{"formula": "In4AlAs5", "sg": "Cm", "case": "(010) surface, 8.6 Å film", "xc": "DFT-PBE", "electron affinity [eV]": 4.04}
{"formula": "rock-salt SnSe", "sg": "Fm-3m", "case": "(001) surface, 6.0 Å film", "xc": "DFT-PBEsol", "remark": "doubtful: it includes the strain energy of another functional's geometry", "surface energy σ [J/m^2]": 0.15}
{"formula": "Sc4AlN5", "sg": "I4/m", "xc": "PET-OMAD-S (machine-learned potential)", "E_form [eV per atom]": -1.88}
{"formula": "rhombohedral In2AsSb(11-20)", "sg": "R3m, rhombohedral", "case": "t_film = 11.2 Å", "xc": "DFT-PBEsol", "electron affinity [eV]": 4.13}
{"formula": "rhombohedral Sn6CuAu4Ag", "sg": "R3, rhombohedral", "xc": "DFT-PBEsol", "remark": "doubtful: the cell and its end members may not have kept one structure", "E_mix (ref. Au5CuSn6 and Ag5CuSn6, both R-3) [meV/atom]": -0.322}
{"formula": "monoclinic Ga2In3As5(11-20)", "sg": "Cm, monoclinic", "case": "t_film = 8.4 Å", "xc": "DFT-PBEsol", "surface energy σ [J/m^2]": 0.53}
{"formula": "rhombohedral AlGaO3", "sg": "R32, rhombohedral", "case": "V_Ga^{0} center, simulation box of 40 atoms", "xc": "DFT-r2SCAN", "calculated largest gap near E_F [eV]": 4.222, "calculated energy separation between the highest filled and lowest empty states [eV]": 0.000, "measured": "AlGaO3 (alloy, R-3c): band gap 6.45 eV (film, XPS energy-loss onset)"}
{"formula": "nisbite (NiSb2)", "case": "Sb_i^{0} center, Ni-rich case, periodic cell with 24 atoms", "xc": "SevenNet-0 (machine-learned potential)", "formation energy E_f [eV]": 1.48}